First-principles data

DFT (PBE) run on Pt3Cu (Pmmm), +2.4% uniaxial strain along [001] finished: unit cell dimension a = 2.756 Å, lattice parameter b = 3.843 Å, cell length c = 5.615 Å, D_calc = 18.12 g/cm³, ⟨dNN⟩ = 2.729 Å, shortest bond length from Pt to its first coordination sphere = 2.717 Å
PET-OMat-S (machine-learned potential) run on alpha-Zr (P6_3/mmc), ε_[11-20] = -1%, uniaxial (remark: without LO-TO splitting) finished: highest-frequency Γ mode without LO–TO splitting = 136 cm^-1
PBE0@PBE run on tetragonal NbTaMgO6 (P-42_1m), ε_biax = -3.6% in the (001) plane, all other strains zero finished: calculated Eg (direct) = 5.425 eV
HSE06 hybrid DFT run on rhombohedral Mn3TeO6 (R-3), ε_biax = -2.25% in the (11-20) plane (remark: not the ground state) finished: largest atomic spin magnetic moment = 4.582 μ_B
r2SCAN meta-GGA run on Hf2V2Si3Ge (Pm), +0.8% biaxial strain in the (001) plane finished: unit cell dimension a = 5.085 Å, lattice parameter b = 3.666 Å, cell length c = 7.062 Å, D_calc = 8.247 g/cm³, ⟨dNN⟩ = 2.507 Å, shortest bond length from V to its first coordination sphere = 2.509 Å
PET-MAD-S 1.6 (machine-learned potential) run on ZrZn3 (Pm-3m) finished: mean atomic volume = 16.4 Å³ per atom
DFT (PBEsol) run on LaYO3 (P3m1), +2% uniaxial strain along [11-20] finished: E(ε) − E(0) = 1.141 meV per atom, applied uniaxial stress (σ > 0 for tension) = 1.433 GPa
MACE-MPA-0+D3(BJ) (machine-learned potential) run on cubic SrSnO3 (Pm-3m) finished: ΔHf = -2.47 eV atom⁻¹
PET-OMat-S (machine-learned potential) run on trigonal Al3Ga2InN6 (P3m1) finished: ΔHf = -0.84 eV atom⁻¹
DFT (PBEsol) run on rock-salt PbSe (Fm-3m) finished: mean atomic volume = 28.3 Å³ per atom [observed: volume = 28.71 Å³/atom (diffraction)]
SevenNet-0 (machine-learned potential) run on monoclinic ordered Si0.75Ge0.25O2 (C2) finished: mean atomic volume = 15.4 Å³ per atom
DFT (PBEsol) run on cubic BiNiY (F-43m), same cell size and shape as YPdBi finished: magnetization M = 0.00 Bohr magnetons per atom
r2SCAN meta-GGA run on trigonal AlB2P3 (P3m1) (remark: doubtful: it includes the strain energy of another functional's geometry) finished: ΔHf = -0.01 eV atom⁻¹
PET-OMAD-S (machine-learned potential) run on rhombohedral WNb2TaP4 (R3m) finished: ΔHf = -0.45 eV atom⁻¹
r2SCAN+rVV10 run on orthorhombic Sn2Li7 (Cmmm), ε_[010] = +1.5%, uniaxial finished: calculated band-gap energy = 0.00 eV
PBEsol+U run on rhombohedral Bi2YGd (R-3m), same cell size and shape as GdYSb2 (remark: doubtful) finished: average DOS within approximately ±0.2 eV of the Fermi level = 0.162 states/eV per atom, spin polarization around the Fermi energy = 6.62 %
DFT (PBEsol) run on orthorhombic CrWO6 (Pmm2) finished: D_calc = 5.173 g/cm³, ⟨dNN⟩ = 1.739 Å, unit cell dimension a = 3.652 Å, lattice parameter b = 7.196 Å, cell length c = 4.053 Å, average of the 5 shortest interatomic distances from the Cr site = 1.764 Å
PET-OMat-S (machine-learned potential) run on hexagonal RuMoSi (P-62m) finished: bulk modulus B = 242 GPa
DFT (PBEsol) run on orthorhombic NbZrHf2O8 (Amm2), ε_[100] = +0.75%, uniaxial (remark: doubtful) finished: average DOS within approximately ±0.4 eV of the Fermi level = 0.304 states/eV per atom
optB88-vdW run on Ca3LaSi8 (P-4m2) finished: calculated band-gap energy = 0.00 eV
DFT (PBEsol) run on GeSiO4 (P21/c), +0.75% uniaxial strain along [001] finished: mean atomic volume = 8.6 Å³ per atom
DFT (PBEsol) run on ordered ZrSe1.5S0.5, nanosheet, same cell size and shape as Pt2Se3S finished: ⟨dNN⟩ = 2.611 Å, thickness excluding van der Waals radii = 3.257 Å, average of the 6 shortest interatomic distances from the Zr site = 2.634 Å
DFT (PBE) run on tetragonal FeMn (P4/mmm), ε_biax = -4.5% in the (100) plane (remark: doubtful) finished: average DOS within approximately ±0.2 eV of the Fermi level = 1.512 states/eV per atom, Fermi-surface average of vF = 3.268 10⁵ m/s, E(ε) − E(0) = 90.66 meV per atom, ⟨σ∥⟩ (tension positive) = -32.57 GPa
r2SCAN meta-GGA run on kagome Sn6Mn6Lu (P6/mmm), ferromagnetic (remark: doubtful: it includes the strain energy of another functional's geometry) finished: ΔHf = -0.15 eV atom⁻¹